- bismuth oxyfluoride (space group Pbcm): r2SCAN volume 14.8 Å³/atom; vs experimental value: BiOF (P4/nmm): volume 14.66 Å³/atom (diffraction)
- MgPd3O7 (space group P-1): r2SCAN volume 10.6 Å³/atom
- intermetallic NiCuBe2 (space group Fm-3m): r2SCAN volume 9.1 Å³/atom
- rubidium tin oxide (Rb6Sn2O7) (space group P21): r2SCAN volume 22.7 Å³/atom
- Nb2Tc2C3 (space group C2/m): PBEsol volume 11.7 Å³/atom
- intermetallic W4Re3Ir (space group Im-3m): r2SCANh volume 15.3 Å³/atom
- Hf4CuAl4C7 (space group R-3m): r2SCAN volume 12.1 Å³/atom
- Sc2O2Te (space group P-3m1): r2SCAN volume 15.9 Å³/atom
- BiSbSeS3 (space group C2/m): r2SCAN+rVV10 volume 24.9 Å³/atom
- LaTi(BO3)2 (space group P-1): r2SCAN+U volume 11.5 Å³/atom
- lithium beryllium germanide (Li2BeGe) (space group F-43m): r2SCAN+rVV10 volume 12.1 Å³/atom
- magnesium beryllium sulfide (MgBeS2) (space group I-42d): r2SCAN volume 18.1 Å³/atom
- LaInSb2 (space group P21/m): r2SCAN+rVV10 volume 29.3 Å³/atom
- Zn4In5RhV2O18 (space group C2/m): r2SCAN volume 11.6 Å³/atom
- Si13F42 (space group Pm): HSE06 volume 20.0 Å³/atom
- CoAlO3 (space group R-3): r2SCAN+U+rVV10 volume 8.5 Å³/atom